Cs2NaSbCl6 double perovskite by PBEsol => calculated band gap 2.97 eV
ScB7N8 in Cm, +3% uniaxial strain along [010], other dimensions held by PBE+D3(BJ) (remark: doubtful) => hole mass (harmonic mean over directions) 1.982 m_e
alpha-quartz SiO2, -1% biaxial strain in the (0001) plane by PET-OMat-S (machine-learned potential) => volume 13.1 Å³ per atom [measured: unstrained SiO2 (P3121): volume = 12.58 Å³/atom (diffraction)]
Pd3Cu3Al2 in R-3m, at 4 GPa by PBE => calculated band gap 0.00 eV
Li3Cr3TiO8 in C2/m by PBE+U => energy of formation -2.60 eV per atom
K2NaScF6 in P4/mmm, P4/mmm order with 33% unlike pairs by PBE => energy relative to the Fm-3m order 92.35 meV/atom
Al4Se3S in P3m1 by PBE+D3 => hole mass (harmonic mean over directions) 0.509 m_e
MgSnO2 in Pmm2, Pmm2 order with 67% unlike pairs by MACE-MPA-0+D3(BJ) (machine-learned potential) (remark: doubtful: it relaxed to a cell whose proportions differ from the given one's by over 8%) => energy of formation -1.95 eV per atom
Sn2Ge2SeS2Te in Pm, +1.6% uniaxial strain along [001], other dimensions held by rev-vdW-DF2 => mean electron mass 0.47 electron masses
Zn2In2S5 in P-3m1 by HSE06 => calculated band gap 1.04 eV [measured: Zn2In2S5 (hexagonal): optical gap = 2.5 eV (300 K, fundamental absorption edge)]
L10 PdAu in P4/mmm by EAM (force field) => volume 15.8 Å³ per atom
GaAl5As6 in Pmm2 by HSE06@PBE => calculated band gap 2.05 eV
Bi4Te3SSe2 in Pm, -2% uniaxial strain along [001] by PBE+D3(BJ) => lattice constant a 7.382 Å, lattice constant b 4.280 Å, lattice constant c 9.853 Å, density 7.751 g/cm³, mean distance to the nearest neighbour 2.915 Å, shortest distance from Bi to its first shell of neighbours 2.736 Å
WGeSi in Cmcm by r2SCAN => lattice constant a 4.627 Å, lattice constant b 7.987 Å, lattice constant c 4.624 Å, density 11.06 g/cm³, mean distance to the nearest neighbour 2.624 Å, shortest distance from W to its first shell of neighbours 2.637 Å
SrIn2SbP in P63mc, +1.5% uniaxial strain along [0001] by rev-vdW-DF2 => volume 31.2 Å³ per atom
Be2Ir4GaAl in R-3m, -1.6% biaxial strain in the (0001) plane by r2SCAN => strain normal to the (0001) plane 1.556 %
HfCoPt2Si4 in Pm by PBE => volume 14.9 Å³ per atom
GeGaSbSe4 in I-4m2 by PET-OMAD-S (machine-learned potential) => lowest optical phonon at the zone centre (negative if imaginary) -105.9 cm⁻¹
NiAs-type TiTe by PBEsol => density 7.140 g/cm³, mean distance to the nearest neighbour 2.759 Å, lattice constant a 3.611 Å, lattice constant c 7.227 Å, mean distance from the Te site to its 6 nearest neighbours 2.759 Å [measured: a = 3.83, c = 6.39 Å (NiAs type (B8))]
TeSe in P4/mmm by PBEsol => volume 26.2 Å³ per atom
Y6InGaN8 in C2/m by PET-MAD-S 1.6 (machine-learned potential) => volume 13.7 Å³ per atom
ZnGa2Te4 in Fmm2 by PET-OMat-S (machine-learned potential) => energy relative to the I-4 order 5.425 meV/atom
Cu2ZnSnSSe3 in Cm by r2SCAN => volume 22.2 Å³ per atom
AgPF4 in Cmmm by PBE => calculated band gap 1.12 eV
BaSiSb2 in P3m1 by SCAN (remark: doubtful: it includes the strain energy of another functional's geometry) => energy of formation 0.08 eV per atom
Sc2Ge2Se5, 2D slab, -1% biaxial strain in its plane by LDA => electron affinity 4.95 eV
TaNb3N4 in Pm by PBE (remark: without LO-TO splitting) => top optical phonon 604 cm⁻¹
orthorhombic-I ZrO2 in Pbca by r2SCAN (remark: doubtful: it includes the strain energy of another functional's geometry) => energy relative to the fluorite structure -47.06 meV/atom
YScAl2N4 in Pmm2 by PBEsol => mean electron mass 0.35 electron masses
LaYCr2O6 in R3 by r2SCAN+rVV10 => net moment 0.00 μB per atom
Ba2TiSnO6 in P4/mmm by rigid-ion Morse (force field) => volume 13.4 Å³ per atom
VSnS4, sheet, -1% uniaxial strain in its plane, at right angles to a shortest lattice vector by PBEsol => work function 5.91 eV